Computed values

compound & symmetry & system & method & remark & result & lab value \\
\hline
L21 Co2FeSi & - & - & vdW-DF2 & - & near-Fermi-level density of states (DOS, window half-width ≈ 0.4 eV) 1.200 states/eV per atom; spin polarization ratio near the Fermi energy -66.92 %; largest atomic spin magnetic moment 2.739 μB & ordered moment 2.6 μB (L2_1 full Heusler, for Fe, 300 K, XMCD at L2) \\
Al4N2PAs & No. 160 & substitutional gallium impurity at the aluminum site (site 4 of 4), 1 in 16 & MS1 & - & near-Fermi-level density of states (DOS, window half-width ≈ 0.4 eV) 0.072 states/eV per atom & - \\
HfPtNi4 & F-43m & neutral Hf vacancy, 24-atom cell & r2SCAN & doubtful & near-Fermi-level density of states (DOS, window half-width ≈ 0.4 eV) 1.296 states/eV per atom & - \\
CaInB2O6 & No. 148 & substitutional gallium impurity at the indium site, 1 in 4 & HISS & - & near-Fermi-level density of states (DOS, window half-width ≈ 0.4 eV) 0.338 states/eV per atom & - \\
Ca2Zn2Bi3 & No. 2 & neutral bismuth vacancy (next to 3 Ca and 4 Zn), 28-atom cell & r2SCAN & - & near-Fermi-level density of states (DOS, window half-width ≈ 0.4 eV) 0.248 states/eV per atom & - \\
SrRuP2O8 & No. 12 & substitutional arsenic impurity at the phosphorus site, 1 in 6 & PBEsol & - & near-Fermi-level density of states (DOS, window half-width ≈ 0.4 eV) 0.235 states/eV per atom; spin polarization ratio near the Fermi energy -70.83 %; cell spin magnetic moment 6 μB; largest atomic spin magnetic moment 1.160 μB & - \\
RhPdCuAl & No. 216 & neutral antisite aluminum on the rhodium sublattice, 32-atom cell & HSE06 & - & near-Fermi-level density of states (DOS, window half-width ≈ 0.4 eV) 0.211 states/eV per atom & - \\
Ba2Ru7O18 & No. 2 & substitutional aluminum impurity at the oxygen site (site 3 of 9), 1 in 18 & r2SCAN & - & near-Fermi-level density of states (DOS, window half-width ≈ 0.4 eV) 0.519 states/eV per atom & - \\
Mg2BiO4 & No. 141 & neutral bismuth vacancy, 28-atom cell & PBEsol & - & near-Fermi-level density of states (DOS, window half-width ≈ 0.4 eV) 0.328 states/eV per atom & - \\
CoRh7Al8 & No. 65 & middle pair & r2SCAN & - & near-Fermi-level density of states (DOS, window half-width ≈ 0.4 eV) 0.322 states/eV per atom; pair association energy (negative favors association) -0.014 eV & - \\
YSi2 & No. 191 & - & vdW-DF-C09 & - & near-Fermi-level density of states (DOS, window half-width ≈ 0.4 eV) 0.521 states/eV per atom & - \\
Y4Ir7Ge6 & No. 229 & - & HISS & - & near-Fermi-level density of states (DOS, window half-width ≈ 0.4 eV) 0.271 states/eV per atom & - \\
MgRu2Ge2 & No. 139 & - & PBEsol & - & near-Fermi-level density of states (DOS, window half-width ≈ 0.4 eV) 0.378 states/eV per atom & - \\
YAuAgAl & No. 216 & neutral antisite gold on the aluminum sublattice, 32-atom cell & TPSS & - & near-Fermi-level density of states (DOS, window half-width ≈ 0.4 eV) 0.415 states/eV per atom & - \\
Ca4Al3Si & No. 25 & substitutional zinc impurity at the silicon site, 1 in 4 & BEEF-vdW & - & near-Fermi-level density of states (DOS, window half-width ≈ 0.4 eV) 0.601 states/eV per atom & - \\
La2CoPdGe2N2 & No. 115 & - & PBEsol & - & near-Fermi-level density of states (DOS, window half-width ≈ 0.4 eV) 0.411 states/eV per atom; energy relative to the composition-weighted average of LaPdGeN and LaCoGeN in their P4/nmm forms 18.29 meV/atom & - \\
Sn5Se6 & No. 12 & substitutional indium impurity at the tin site (site 3 of 3), 5% In & r2SCAN & - & near-Fermi-level density of states (DOS, window half-width ≈ 0.4 eV) 0.368 states/eV per atom & - \\
Pb3Sn2HgTe6 & No. 6 & substitutional phosphorus impurity at the tellurium site (next to 5 Pb and 1 Sn), 1 in 12 & LDA & doubtful: the cells may differ in a second way, such as a distortion that only some of them made, so their differences needn't come from the stated change & near-Fermi-level density of states (DOS, window half-width ≈ 0.4 eV) 0.333 states/eV per atom & - \\
Ag2Cu2O3 & No. 70 & substitutional arsenic impurity at the oxygen site (next to 4 Cu), 1 in 12 & BEEF-vdW & - & near-Fermi-level density of states (DOS, window half-width ≈ 0.4 eV) 0.306 states/eV per atom; cell spin magnetic moment 0.003 μB; largest atomic spin magnetic moment 0.000 μB & - \\
ZrNbTe4 & No. 164 & neutral zirconium vacancy, 24-atom cell & HISS & - & near-Fermi-level density of states (DOS, window half-width ≈ 0.4 eV) 0.524 states/eV per atom & - \\
Zr2V3Cr & R-3m & - & HSE12s & - & near-Fermi-level density of states (DOS, window half-width ≈ 0.4 eV) 0.790 states/eV per atom & - \\
MnCoAl2 & Fm-3m & neutral Al vacancy, 32-atom cell & r2SCAN & - & near-Fermi-level density of states (DOS, window half-width ≈ 0.4 eV) 0.374 states/eV per atom; spin polarization ratio near the Fermi energy -11.69 %; cell spin magnetic moment 33.15 μB; largest atomic spin magnetic moment 3.646 μB & - \\
Y5ZrN6 & No. 12 & - & r2SCAN+D3(BJ) & - & near-Fermi-level density of states (DOS, window half-width ≈ 0.4 eV) 0.127 states/eV per atom & - \\
TaFeB4 & No. 191 & - & r2SCAN & - & near-Fermi-level density of states (DOS, window half-width ≈ 0.4 eV) 0.339 states/eV per atom & - \\
InAl2P2Sb & No. 156 & substitutional silicon impurity at the phosphorus site (next to 3 Al and 1 In), 25% Si & PBEsol+D3 & - & near-Fermi-level density of states (DOS, window half-width ≈ 0.4 eV) 0.176 states/eV per atom & - \\
Nb12MoW3 & No. 139 & - & SOGGA & - & near-Fermi-level density of states (DOS, window half-width ≈ 0.4 eV) 1.073 states/eV per atom; energy relative to the composition-weighted average of Nb3Mo and Nb3W in their P4/mmm forms -0.276 meV/atom & - \\
TiCo & No. 221 & substitutional lead impurity at the titanium site, 1 in 16 & r2SCAN & - & near-Fermi-level density of states (DOS, window half-width ≈ 0.4 eV) 0.593 states/eV per atom; spin polarization ratio near the Fermi energy 67.19 %; cell spin magnetic moment 14.96 μB; largest atomic spin magnetic moment 1.349 μB & - \\
HfSi2 & No. 15 & - & PBEsol & - & near-Fermi-level density of states (DOS, window half-width ≈ 0.4 eV) 0.259 states/eV per atom & - \\
Ni2Al9 & No. 14 & - & PBEsol & - & near-Fermi-level density of states (DOS, window half-width ≈ 0.4 eV) 0.333 states/eV per atom & - \\
HfZr2TiN4 & P3m1 & neutral N vacancy (next to 2 N, 3 Ti and 3 Zr), 32-atom cell & optB88-vdW & - & near-Fermi-level density of states (DOS, window half-width ≈ 0.4 eV) 0.358 states/eV per atom & - \\
HfZrCN & No. 156 & substitutional tungsten impurity at the hafnium site (next to 6 C), 1 in 8 & r2SCAN+SOC & - & near-Fermi-level density of states (DOS, window half-width ≈ 0.4 eV) 0.271 states/eV per atom & - \\
Cu2ZnSnSe2Te2 & No. 42 & neutral antisite zinc on the copper sublattice, 32-atom cell & HSE06 & - & near-Fermi-level density of states (DOS, window half-width ≈ 0.4 eV) 0.168 states/eV per atom & - \\